PBEsol gives AlCo5 [P-62m] (-1% (0001) biaxial strain) a V/N of 10.6 Å³/atom.
r²SCAN predicts that RuTi7 [I4/mmm] has a V/N of 16.4 Å³/atom.
PBEsol predicts that AgPSe [Pnma] (+1.6% (001) biaxial strain) has a V/N of 22.3 Å³/atom.
PET-OMAD-S+D3(BJ) (machine-learned potential) predicts that HgS2SeZn2 [R3m] has a V/N of 21.4 Å³/atom.
r²SCAN predicts that AuCu6Pd2Pt3 [I4mm] has a V/N of 13.6 Å³/atom.
r²SCAN predicts that Ag6Au2P [Immm] has a V/N of 17.2 Å³/atom.
MACE-MPA-0 (machine-learned potential) gives GaMg7 [P-6m2] a V/N of 21.9 Å³/atom.
r²SCAN predicts that Cu2GeSc2Se8Si [C2] has a V/N of 25.9 Å³/atom.
r²SCAN+rVV10 gives CCr2PtW [P4/mmm] a V/N of 12.6 Å³/atom.
LDA predicts that BaPdZn3 [Pm-3m] (at 2 GPa) has a V/N of 21.0 Å³/atom.
GFN1-xTB (tight binding) gives Nb7Si [I4/mmm] a V/N of 18.5 Å³/atom.
r²SCAN gives Au2CdGeTe4 [I-42m] a V/N of 31.6 Å³/atom.
PET-OMat-S (machine-learned potential) predicts that AsGa3N4 [Pmm2] has a V/N of 12.8 Å³/atom.
r²SCAN predicts that Fr3Lu2S6Y [C2/m] (under 1 GPa) has a V/N of 28.5 Å³/atom.
PBEsol predicts that C5Ge6Si5 [Cm] (under 4 GPa) has a V/N of 14.0 Å³/atom.
PBEsol predicts that TiIr [Pm-3m] has a V/N of 14.7 Å³/atom. When TiIr (P4/mmm) is measured, the volume is 14.74 Å³/atom (diffraction).
SCAN+rVV10 predicts that La2N2S2Ti [I4/mmm] has a V/N of 17.4 Å³/atom.
PBEsol predicts that Co4FeMn4Pt [P4mm] has a V/N of 11.5 Å³/atom.
r²SCAN predicts that ordered Sn0.5625Si0.4375 [P3m1] (+0.75% (0001) biaxial strain) has a V/N of 28.4 Å³/atom.
PET-OMat-S (machine-learned potential) gives B2In4P5Sb [P3m1] a V/N of 22.2 Å³/atom.
PBEsol gives Ag3F7Ru [Cm] a V/N of 14.3 Å³/atom.
PBEsol gives A-type O3Tb2 (-1% (0001) biaxial strain) (remark: doubtful: the cells may be in different spin or electronic states, so their differences needn't come from the stated change) a V/N of 13.4 Å³/atom. Experimentally, unstrained O3Tb2 (C2/m) has a volume of 14.19 Å³/atom (diffraction).
AM05 gives α-NbPd3 a V/N of 14.9 Å³/atom. When it is measured, the volume is 14.90 Å³/atom (diffraction).
SevenNet-l3i5 (machine-learned potential) predicts that FePd2Rh [I-4m2] has a V/N of 14.6 Å³/atom.
PBEsol predicts that AgCuF6 [R-3] has a V/N of 13.6 Å³/atom.
HISS+SOC predicts that SbV3 [Cmcm] has a V/N of 15.0 Å³/atom. Experimentally, SbV3 (Pm-3n) has a volume of 14.71 Å³/atom (diffraction).
rev-vdW-DF2 predicts that Mo3NbSe6Te2 [P3m1] (-0.8% (0001) biaxial strain) has a V/N of 21.7 Å³/atom.
rVV10 gives Nb2PtS4Se2 [C2/m] (+1.2% (010) biaxial strain) a V/N of 21.3 Å³/atom.
r²SCAN predicts that PtPd6Cd [P4/mmm] has a V/N of 15.5 Å³/atom.
EAM (force field) gives Ta5W2 [C2/m] (-1% (001) biaxial strain) a V/N of 17.1 Å³/atom.
SevenNet-l3i5 (machine-learned potential) gives GaAsO4 [P21/c] a V/N of 10.0 Å³/atom. In experiments on GaAsO4 (P3121), the volume is 13.63 Å³/atom (293 K, diffraction).
HSE06 predicts that TaAu [P4/mmm] has a V/N of 17.3 Å³/atom.